Within PBE, α-MoSi2 in #139 is found to have a formation energy of -0.49 eV per atom. In the lab, it shows a formation enthalpy of -132 kJ/mol (298 K, Knudsen effusion).
Ta2WCN2 in #38 was studied in MACE-MPA-0 (machine-learned potential), where its formation energy equals -0.59 eV per atom.
Within r2SCAN+rVV10, RbK3Se2Br6Cl6 in R3m (remark: doubtful: it includes the strain energy of another functional's geometry) is found to have a formation energy of -1.28 eV per atom.
Fe2Co6PdPtNi6 in #107 was studied in MACE-MPA-0 (machine-learned potential), where its formation energy equals -0.01 eV per atom.
Within PBE, SrNi2Ge2 in #139 is found to have a formation energy of -0.51 eV per atom.
Within r2SCAN+D3(BJ)-ATM+SOC, Au2Cu2In3Sn in P3m1 (remark: doubtful: it includes the strain energy of another functional's geometry) is found to have a formation energy of -0.15 eV per atom.
InGa3Al2P6 in #5 was studied in MACE-MPA-0 (machine-learned potential), where its formation energy equals -0.45 eV per atom.
Sr2Cu3O5 in Immm was studied in PBEsol, where its formation energy equals -1.53 eV per atom.
SrCaZnWO6 in #7 was studied in LDA, where its formation energy equals -2.85 eV per atom.
Within PBEsol, ScInN2 in #166 is found to have a formation energy of -0.95 eV per atom.
Within PBE+D3(BJ), a sheet of InSe in R3m (1 layer) is found to have a formation energy of -0.42 eV per atom.
Within LDA, a 2D sheet of rhombohedral GeSe (layer count 1) is found to have a formation energy of -0.06 eV per atom.
Within r2SCAN, Y2Re4SiGeC2 in #38 is found to have a formation energy of -0.47 eV per atom.
Sc6Al3GaN10 in #38 was studied in PET-OMAD-S (machine-learned potential), where its formation energy equals -1.57 eV per atom.
zinc-blende InSb in F-43m was studied in PBE, where its formation energy equals -0.12 eV per atom. Experiment gives InSb (F-43m) a formation enthalpy of -30.5 kJ/mol (zincblende, 300 K).
Within LDA, beta-Ge3N4 (remark: doubtful: it includes the strain energy of another functional's geometry) is found to have a formation energy of -0.41 eV per atom. Experiment gives Ge3N4 (phase not stated) a formation enthalpy of -15.1 kcal/mol (298 K).